When Sn2Cu5S7 (space group C2) (+2.4% biaxial strain in the (100) plane) is calculated with PBEsol, the V/N is 19.5 Å^3/atom. In the lab, unstrained Sn2Cu5S7 (C2) shows a volume of 19.59 Å³/atom (293 K, diffraction). We ran HSE06+D3(BJ) on monoclinic VHf<sub>2</sub>Se<sub>4</sub>Te<sub>2</sub> (space group No. 8) and found that its computed bandgap is 0.00 eV. We ran PBEsol on tetragonal CdPbF<sub>4</sub> (space group No. 123) (at 10 GPa) and found that its V/N is 13.6 Å^3/atom. We ran r2SCAN on tetragonal SnSi<sub>7</sub> (space group No. 115) and found that its crystallographic density D<sub>x</sub> is 3.016 g/cc, its average nearest-neighbour interatomic distance is 2.394 Å, its a-axis lattice constant is 3.936 Å, its unit-cell parameter c is 11.21 Å and its mean Sn-site bond distance (CN = 4) is 2.543 Å.